{"formula": "Sr2HfS4", "sg": "Pbca", "xc": "hybrid DFT (HSE06)", "computed band gap [eV]": 2.46}
{"formula": "colquiriite LiCaAlF6", "xc": "DFT (r2SCAN)", "mean linear thermal expansion coefficient at 300 K within the full quasi-harmonic approximation (r2SCAN) [×10⁻⁶ K⁻¹]": 13.1, "r²SCAN fraction of the positive part of CTE(300 K) compensated by modes with γi < 0 [%]": 4, "expt.": "linear thermal expansion coefficient 3.6 10⁻⁶/K (trigonal, single crystal, along c)"}
{"formula": "Ba2Mg2MnF10", "sg": "C2/m", "case": "neutral Mn vacancy", "xc": "r2SCAN+U", "vacancy-induced change in total magnetic moment [μ_B]": -7}
{"formula": "TlBi2", "sg": "P6/mmm", "xc": "r2SCAN+rVV10", "formation energy [eV per atom]": 0.00}
{"formula": "Ba3V2O8", "sg": "R-3m", "xc": "r2SCAN, of the electrons alone, at long wavelengths", "birefringence": 0.011, "refractive index (RI)": 1.918}
{"formula": "Ca3Al3SbSi2O14", "sg": "P321", "case": "interstitial Cu", "xc": "r2SCAN, against HSE06's band edges", "defect donor level below the conduction band edge [eV]": 1.08, "acceptor ionisation energy (EA − EV) [eV]": 4.92, "deepest defect level measured from the nearest band edge [eV]": 2.18}
{"formula": "K6PdGe2", "sg": "R-3m", "case": "(0001) surface", "xc": "DFT (r2SCAN)", "work function [eV]": 1.84}
{"formula": "Gd2Os", "sg": "I4/mmm", "xc": "r2SCAN+rVV10", "elastic shear modulus [GPa]": 28, "Young's modulus [GPa]": 72}
{"formula": "Ca2Ni3Ga5(010)", "sg": "Ibam", "xc": "RPBE", "DFT (RPBE) adsorption energy for H* [eV]": -0.12, "RPBE adsorption energy of CO [eV]": -0.878, "RPBE adsorption energy of H relative to that of CO [eV]": 0.76}
{"formula": "Ta2Se", "sg": "C2/m", "case": "(001) surface", "xc": "RPBE", "DFT (RPBE) adsorption energy for H* [eV]": -0.01, "RPBE adsorption energy of OH [eV]": -0.83, "RPBE adsorption energy of H relative to that of OH [eV]": 0.82}
{"formula": "YNi4Pt(221)", "sg": "Cmmm", "xc": "DFT (r2SCAN)", "E_surf [J/m2]": 2.02}
{"formula": "BaY2O4", "sg": "Pnma", "xc": "G0W0 from r2SCAN", "computed QP gap at the G0W0 level [eV]": 5.49}
{"formula": "Sn2Ta2O7(010)", "sg": "Cmc21", "xc": "DFT (r2SCAN)", "electron affinity (semilocal DFT) [eV]": 4.17, "ionisation potential from a semi-local functional [eV]": 6.34}
{"formula": "Mg8Zn3SnTe12", "sg": "P1", "xc": "r2SCAN+rVV10", "magnetic moment per atom [μB per atom]": 0.00}
{"formula": "YSeF", "sg": "P63/mmc", "xc": "an estimate of Ce³⁺'s light (PBEsol ΔSCF and a learned potential's force constants)", "estimated ΔE_Stokes(Ce³⁺) [eV]": 0.26, "predicted full width at half maximum of each of the two Ce³⁺ emission sub-bands at 300 K [meV]": 195}
{"formula": "CdNi2TeO6", "sg": "R3", "xc": "DFT (r2SCAN)", "maximum atomic magnetic moment μ_max [μ_B]": 1.62, "μ_0M_s [T]": 0.00, "energetic preference for ferromagnetism over the lowest-lying alternative ordering [meV per magnetic atom]": -50}
{"formula": "Sr3Ge2B6O16", "sg": "P-1", "xc": "hybrid DFT (HSE06)", "computed band gap [eV]": 6.62}
{"formula": "CaAgO2", "sg": "C2/m", "xc": "HSEsol", "V/N [Å3/atom]": 13.1}
{"formula": "Lu6MgZrTa8O32", "sg": "C2", "case": "nonmagnetic calculation", "xc": "r2SCANh", "formation energy [eV per atom]": -3.48}
{"formula": "Pt(211)", "sg": "Fm-3m", "xc": "r2SCAN+rVV10", "work function [eV]": 5.68, "expt.": "Pt (Fm-3m): work function 5.36 eV (approximate value)"}
{"formula": "SrLaN2", "sg": "C2/m", "xc": "DFT (r2SCAN)", "V/N [Å3/atom]": 19.9}
{"formula": "KPb2(CO3)2F", "sg": "P63/mmc", "xc": "hybrid DFT (HSE06)", "computed band gap [eV]": 4.47, "expt.": "band gap 3.9 eV (UV-vis absorption edge)"}
{"formula": "Sc6Se2S3", "sg": "C2/m", "xc": "r2SCAN+rVV10", "computed band gap [eV]": 0.00}
{"formula": "KNa3Ga4Te6", "sg": "C2/m", "xc": "the study of doping limits (r2SCAN+rVV10, against HSE06's band edges)", "n-type doping limit below the conduction band minimum [eV]": 0.42, "p-type Fermi level limit above Ev [eV]": -0.44}